Simulation summary

| Compound | Symmetry | System | Functional | Remark | Result | expt. |
|---|---|---|---|---|---|---|
| rhombohedral Sb | R-3m, no. 166 | -0.5% biaxial strain in the (11-20) plane | PBEsol | - | average volume per atom 29.7 Å³/atom | unstrained Sb (R-3m): volume 29.99 Å³/atom (78 K, diffraction) |
| trilayer nickelate La4Ni3O8 | - | - | PBEsol | - | electronic density of states near the Fermi level (within about 0.4 eV) 0.301 states/eV per atom; maximum local spin moment 0.438 μB | - |
| TaSe2 (tantalum selenide) | R-3m, no. 166 | +1% biaxial strain in the (0001) plane | optB88-vdW | without LO-TO splitting | highest Γ-point phonon frequency 251 1/cm | - |
| BaSiF6 | Fm-3m, no. 225 | +1.5% biaxial strain in the (001) plane | r2SCAN+D3(BJ) | - | average volume per atom 20.1 Å³/atom | unstrained BaSiF6 (R-3m): volume 13.08 Å³/atom (diffraction) |
| Al3GaC2O2 | Fmm2 | +0.8% uniaxial strain along [010] | r2SCAN | - | lowest ω_opt(Γ) (< 0 if imaginary) 161.8 1/cm; average high-frequency dielectric constant 5.242; mean long-wavelength refractive index 2.289 | - |
| B-type Sc2O3 | C2/m | - | PBEsol | - | static dielectric constant 24.4 | Sc2O3 (Ia-3): static permittivity 14 |
| Ba-Ca-Sn compound BaCaSn | P4/nmm, no. 129 | - | PET-OMat-S (machine-learned potential) | - | ΔHf -0.67 eV/atom | - |
| HfZrS2Te2 | P-3m1, no. 164 | - | rVV10 | - | bulk modulus K 32 GPa | - |
| Sr-Zn-Pd compound SrZnPd4 | Cmmm, no. 65 | - | r2SCAN | - | mean nearest-neighbour (NN) distance of palladium for a coordination number of 6 2.693 Å | - |
| In4BSb5 | Imm2 | - | PET-OMAD-S (machine-learned potential) | - | elastic Debye temperature θD 203.3 K | - |
| Ti-Zn compound Ti3Zn | P6_3/mmc, no. 194 | - | PET-OMat-S (machine-learned potential) | without LO-TO splitting | highest Γ-point phonon frequency 264 1/cm | - |
| Sn2Si2CGe3 | Amm2, no. 38 | at 8 GPa | HSE06 | - | electronic density of states near the Fermi level (within about 0.2 eV) 0.075 states/eV per atom | - |
| half-Heusler LiAlGe | - | - | PET-OMAD-S (machine-learned potential) | - | average volume per atom 17.6 Å³/atom | volume 17.81 Å³/atom (293 K, diffraction) |
| Hg4S2SeTe | Cm, no. 8 | - | MACE-MPA-0 (machine-learned potential) | - | ΔHf -0.15 eV/atom | - |
| BeAg2I4 (beryllium silver iodide) | I-42m, no. 121 | - | r2SCAN | - | CBM effective mass 0.26 m_0 | - |
| 8H-ZnS | - | -2.4% biaxial strain in the (10-10) plane | PBEsol | without LO-TO splitting | highest Γ-point phonon frequency 353 1/cm | unstrained ZnS (F-43m): highest zone-centre phonon 276.9 cm⁻¹ (inelastic neutron scattering at room temperature) |
| Li-Ti-Pt-In compound LiTiPtIn | F-43m, no. 216 | - | r2SCAN | - | ΔHf -0.76 eV/atom | - |
| pyrochlore Sc2Si2O7 | Fd-3m | - | vdW-DF | - | computed energy band gap 3.71 eV | - |
| Cd2SrS3 (cadmium strontium sulfide) | Immm, no. 71 | - | SOGGA11 | - | ΔHf -0.96 eV/atom | - |
| Y3FeZn2 | P4/mmm | - | PET-OMat-S (machine-learned potential) | without LO-TO splitting | highest Γ-point phonon frequency 164 1/cm | - |
| HfTiZr2S6Se2 | Cm, no. 8 | - | optB88-vdW | doubtful | CBM effective mass 0.58 m_0 | - |
| KTaO3 | R-3 | - | HSE06 | - | computed Eg^dir 5.752 eV | KTaO3 (Pm-3m): smallest direct gap 4.15 eV (295 K, spectroscopic ellipsometry) |
| Sc2ZnAg | Fm-3m | - | PBEsol | - | average volume per atom 18.8 Å³/atom | - |
| CdGa4Bi4Se (cadmium gallium bismuth selenide) | R3m, no. 160 | - | PET-OMAD-S (machine-learned potential) | - | elastic stiffness c44 13.92 GPa; Poisson's ratio (Hill) 0.329; speed of sound (longitudinal, polycrystalline) 3.004 km s⁻¹; transverse sound velocity vt of the polycrystalline aggregate 1.517 km s⁻¹; elastic Debye temperature θD 161.2 K | - |